DFT results

Crystal; Space group; System; experiment; Theory; Remark; Result
Mg2CdZnO4; P3m1; -; -; PBEsol; doubtful; mean clamped-ion dielectric constant 4.335
InGaPAs; Cm, #8; +1.5% isotropic strain within the (001) plane; -; PBE; doubtful: the gap is so narrow that the bands may be crossed or inverted; computed lowest direct bandgap 0.111 eV
Sr3Mo2O9; R-3c; at 3 GPa; -; LDA; -; volume change -2.722 %
HfVTi2O8; Cmmm; -; -; TPSS; -; total magnetic moment per atom 0.00 μB per atom
MgGeN2; R-3m; -0.8% uniaxial strain along [0001]; MgGeN2 (Pna21): band gap = 4.28 eV (film, optical transmittance); PBE; -; computed band-gap energy 2.32 eV
Cd2HgS3; Imm2, #44; -2.25% isotropic strain within the (001) plane; -; PBEsol; -; minimum optical phonon frequency ω_min at the Γ point (imaginary modes negative) 29.24 1/cm
In3GaN4; P1; Cm order with 42% unlike pairs; -; PBEsol; doubtful: it relaxed to a cell whose proportions differ from the given one's by over 8%; cell volume per atom 14.4 Å³ per atom
ZrZnP; P-62m, #189; [0001] axis strained uniaxially by +2.4%; -; PBE; -; mean strain normal to the load axis -0.805 %
MnCoNi2; Pmm2, #25; -1.5% isotropic strain within the (001) plane; -; PBEsol; -; computed band-gap energy 0.00 eV
rock-salt CsCl; -; [110] axis strained uniaxially by +1%; unstrained CsCl (Pm-3m): band gap = 8.3 eV; HSE06; -; computed lowest direct bandgap 6.315 eV
SbVC2; R3m, #160; -; -; PBE+D3(BJ); -; minimum optical phonon frequency ω_min at the Γ point (imaginary modes negative) 93.28 1/cm
In2Ga2N3Sb; P3m1, #156; -; -; PET-OMat-S (machine-learned potential); doubtful: it includes the strain energy of another functional's geometry; ΔH_f -0.08 eV per atom
alpha-GeSe; Pnma, #62; [001] axis strained uniaxially by +0.75%; unstrained GeSe (Pnma): volume = 22.91 Å³/atom (diffraction); LDA; doubtful: it relaxed to a cell whose proportions differ from the given one's by over 8%; cell volume per atom 21.4 Å³ per atom
Co2AgAl3; Cm; at 4.5 GPa; -; PBEsol; -; near-Fermi-level density of states (DOS, window half-width ≈ 0.2 eV) 0.528 states/eV per atom
TiInP2; P4/mmm, #123; -; -; SevenNet-l3i5 (machine-learned potential); -; "C44 29.92 GPa; Poisson's ratio (Voigt–Reuss–Hill average) 0.310; v_L (polycrystal) 5.387 km s⁻¹; shear sound speed (polycrystalline) 2.829 km s⁻¹; Debye temperature Θ_D from the average sound velocity 355.5 K"
PbBiFeTiO6; Imm2; +2% biaxial strain in the (001) plane; -; PBEsol; -; computed band-gap energy 0.52 eV